Simulation summary

When NiMgGe (space group P4/nmm) is calculated with r2SCAN meta-GGA, the density of states within about 0.2 eV of the Fermi level is 0.567 states/eV per atom, the Drude plasma energy (mean over directions) is 5.814 eV, the Drude plasma energy (in the basal plane) is 5.990 eV, the Drude plasma energy (along c) is 5.446 eV, the resistivity times mean free path, ρλ (mean over directions) is 9.059 10⁻¹⁶ Ω m² and the resistivity times mean free path, ρλ (in the basal plane) is 8.181 10⁻¹⁶ Ω m².

We ran HSE06+D3(BJ) on SnVS4 (space group R3m) and found that its density of states within about 0.2 eV of the Fermi level is 0.134 states/eV per atom, its spin polarisation near the Fermi level is 44.30 % and its largest spin moment on one atom is 1.247 μB.

We ran r2SCAN+SOC on TiRh2In (space group Fm-3m) and found that its density of states within about 0.2 eV of the Fermi level is 0.848 states/eV per atom and its mean Fermi velocity is 2.667 10⁵ m/s.

We ran r2SCAN+D3(BJ)-ATM+SOC on HfPdCuIn (space group F-43m) (under biaxial strain of +1.5% in the (110) plane) and found that its density of states within about 0.2 eV of the Fermi level is 0.372 states/eV per atom, its mean Fermi velocity is 5.329 10⁵ m/s, its energy relative to the unstrained cell is 5.284 meV/atom and its mean in-plane stress, positive in tension is 3.350 GPa.

We ran r2SCAN meta-GGA on Ga3AlP2Sb2 (space group P3m1) (-1% uniaxial deformation along [11-20]) and found that its density of states within about 0.2 eV of the Fermi level is 0.021 states/eV per atom, its energy relative to the unstrained cell is 0.793 meV/atom and its uniaxial stress, positive in tension is -1.060 GPa.

We ran r2SCAN meta-GGA on Al4Si (space group I4/m) and found that its density of states within about 0.2 eV of the Fermi level is 0.372 states/eV per atom, its Drude plasma energy (mean over directions) is 11.39 eV, its Drude plasma energy (in the basal plane) is 11.26 eV, its Drude plasma energy (along c) is 11.63 eV, its resistivity times mean free path, ρλ (mean over directions) is 5.530 10⁻¹⁶ Ω m² and its resistivity times mean free path, ρλ (in the basal plane) is 5.660 10⁻¹⁶ Ω m².

When Mn3Co4Ge2 (space group P-3m1) is calculated with HISS, the density of states within about 0.2 eV of the Fermi level is 0.152 states/eV per atom, the spin polarisation near the Fermi level is 22.07 % and the largest spin moment on one atom is 4.196 μB.

When PtMo2S3Se3 (space group P3m1) is calculated with HSE06 hybrid DFT, the density of states within about 0.2 eV of the Fermi level is 0.147 states/eV per atom.

When MoGeSi (space group I4mm) is calculated with HISS, the density of states within about 0.2 eV of the Fermi level is 0.046 states/eV per atom, the shear modulus (Hill average) is 194.8 GPa, the Young's modulus (Hill average) is 451.4 GPa, the Poisson's ratio (Hill average) is 0.159, the longitudinal speed of sound in a polycrystal is 7.808 km/s and the transverse speed of sound in a polycrystal is 4.973 km/s.

We ran mBEEF on CaCuGe (space group P-6m2) (remark: doubtful: it relaxed to a cell whose proportions differ from the given one's by over 8%) and found that its density of states within about 0.2 eV of the Fermi level is 0.397 states/eV per atom and its mean Fermi velocity is 6.956 10⁵ m/s.

When NiCoSe2 (space group R-3m) is calculated with SCAN, the density of states within about 0.2 eV of the Fermi level is 0.595 states/eV per atom, the mean Fermi velocity is 2.251 10⁵ m/s, the spin polarisation near the Fermi level is -68.75 % and the largest spin moment on one atom is 0.814 μB.

We ran vdW-DF-cx on Ta2Ag (space group P4/nmm) and found that its density of states within about 0.2 eV of the Fermi level is 0.648 states/eV per atom.

We ran HISS on Nb3CrC4 (space group Pm-3m) (under biaxial strain of +2% in the (001) plane) and found that its density of states within about 0.2 eV of the Fermi level is 0.226 states/eV per atom, its spin polarisation near the Fermi level is -22.24 %, its largest spin moment on one atom is 2.582 μB, its energy relative to the unstrained cell is 17.86 meV/atom and its mean in-plane stress, positive in tension is 13.23 GPa.

When L21 MnCu2Al is calculated with vdW-DF-C09, the density of states within about 0.2 eV of the Fermi level is 0.340 states/eV per atom, the mean Fermi velocity is 7.346 10⁵ m/s, the spin polarisation near the Fermi level is -1.27 % and the largest spin moment on one atom is 3.248 μB. Experimentally, MnCu2Al (Fm-3m) has an ordered moment of 3.7 μB (for Mn, 77 K, neutron diffraction).

We ran DFT (PBEsol) on La6Cu3Ni (space group Amm2) (+0.5% uniaxial deformation along [010]) (remark: doubtful) and found that its density of states within about 0.2 eV of the Fermi level is 1.096 states/eV per atom.

We ran GAM on ZrSi7 (space group Fm-3m) (keeping the ZrAl7 lattice) (remark: doubtful) and found that its density of states within about 0.2 eV of the Fermi level is 0.395 states/eV per atom.